Crystal & Symmetry & Functional & Remark & Result & experiment \\
\hline
Ti2B3 & Cmcm & DFT-PBEsol & - & D_calc 4.65 g/cm³; total DOS at the Fermi energy 0.29 per eV per atom & - \\
matlockite-type CaHCl & - & DFT-HSE06 & - & computed E_gap 5.03 eV & - \\
ThMn2Al5 & Immm & DFT-r2SCAN & - & net spin moment 0.74 μB per atom & - \\
Ag3TeI & Pc & r2SCAN+rVV10 & - & D_calc 7.36 g/cm³; formation energy ΔEcp relative to the most competing phases 43 meV/atom; cohesion energy 2.81 eV per atom & - \\
perovskite CaNiH3 & - & DFT-r2SCAN & - & volume 8.6 Å^3/atom & volume 8.96 Å³/atom (diffraction) \\
SO2Cl2 & Fdd2 & DFT-HSE06 & - & computed Eg (direct) 5.52 eV & - \\
Na3BiO4 & P2/c & r2SCAN+rVV10 & - & computed E_gap 1.66 eV & band gap 2.61 eV (monoclinic, powder) \\
Sr4Ga3Al3O13 & P-43n & DFT-r2SCAN & - & net spin moment 0.00 μB per atom & - \\
Pb3TeI3Cl & P-3m1 & vdW-DF3-opt2 & - & net spin moment 0.00 μB per atom & - \\
AgIBr & Cm & DFT (LDA) & - & E_f -0.16 eV per atom & - \\
sodalite-type Ca4Al6O13 & - & DFT-r2SCAN & - & volume 14.8 Å^3/atom & volume 15.12 Å³/atom (diffraction) \\
CrSeBr & Pmmn & DFT-r2SCAN & the magnetic order is undecided & net spin moment 1.00 μB per atom & - \\